Formula  Space group  System  Theory  Remark  Result  measured
La₂RuAlO₆  R3̄  -  DFT-LDA  -  net magnetic moment 0.10 μB per atom  -
3R-MoS₂  -  +3.6% shear strain between [1-100] and [0001]  rSCAN  -  computed smallest direct gap 1.907 eV  -
Ba₂SrIn  P4/mmm  -  PET-OMat-S (machine-learned potential)  -  volume 49.7 Å³ per atom  -
chalcopyrite ZnGeAs₂  -  -  evGW0@r2SCAN  -  computed band gap 1.22 eV  band gap = 1.15 eV
ZrRuAl  P-62m  -  SCAN+rVV10  -  formation energy -0.75 eV per atom  -
ordered VMo₀.₇₅W₀.₂₅  Fmmm  -  DFT (PBEsol)  -  longitudinal speed of sound in a polycrystal 6.011 km/s; transverse speed of sound in a polycrystal 2.922 km/s; elastic Debye temperature 404.0 K  -
LaTiPt₂Ga  I4̄m2  -  HISS  -  lowest optical phonon at the zone centre (negative if imaginary) 89.89 cm⁻¹  -
CsRbO2  Imm2  -  DFT (PBEsol)  -  computed smallest direct gap 1.811 eV  -
BaC2  C2/c  -  r2SCAN meta-GGA  -  static dielectric constant 9.9  -
Ti₃MgN₂  P6₃/mmc  -  HSE06 hybrid DFT  -  density of states within about 0.4 eV of the Fermi level 0.345 states/eV per atom  -
Ba₂MnO₂Cl₂  I4/mmm  on the lattice of Sr2MnO2Cl2  r2SCAN+rVV10  -  density of states within about 0.2 eV of the Fermi level 0.087 states/eV per atom; spin polarisation near the Fermi level -12.16 %; largest spin moment on one atom 4.184 μB  -
B₅N₃Sb₂  Imm2  -  DFT (PBEsol)  -  formation energy -0.08 eV per atom  -
CsPbBiF₆  P312  -  HISS  -  computed band gap 5.27 eV  -
LaAlF6  Fm-3m  -  HSE06 hybrid DFT  without LO-TO splitting  highest zone-center phonon frequency 631 cm⁻¹  -
Co2NiGe3  C2/m  -  r2SCAN meta-GGA  doubtful: it relaxed to a cell whose proportions differ from the given one's by over 8%  volume 13.1 Å³ per atom  -
Fr2Mn2BrCl5  Amm2  -  SCAN+rVV10  not the ground state  net magnetic moment 1.00 μB per atom  -
CaTl₂I₄  C2/m  -3.6% uniaxial strain along [010]  HISS  -  computed band gap 3.36 eV  -
HfSSe  P3m1  -2.4% biaxial strain in the (0001) plane, other dimensions held  rVV10  -  lowest optical phonon at the zone centre (negative if imaginary) 20.81 cm⁻¹  -
YAuZnAl₂  I4mm  -  r2SCAN meta-GGA  -  formation energy -0.65 eV per atom  -
SrO  P63/mmc  started as wurtzite  r2SCAN+D3(BJ)  -  static dielectric constant 9.2  SrO (Fm-3m): static permittivity = 13
InGa₂P₂As  I4̄m2  at 0.5 GPa  GFN1-xTB (tight binding)  -  volume 23.5 Å³ per atom  -
Ru₃Ir  Pmm2  -  DFT (PBEsol)  -  density of states within about 0.2 eV of the Fermi level 0.787 states/eV per atom; mean Fermi velocity 5.956 10⁵ m/s; Drude plasma energy (mean over directions) 8.209 eV; resistivity times mean free path, ρλ (mean over directions) 4.991 10⁻¹⁶ Ω m²  -
Rb₂NaCe₃S₆  C2/m  -  r2SCAN meta-GGA  -  formation energy -2.12 eV per atom  -
MnFeAuC  P2/m  -  PBEsol+DMFT  -  largest lasting moment of a d shell in the paramagnet 2.452 μB; largest instantaneous moment of a d shell 2.905 μB  -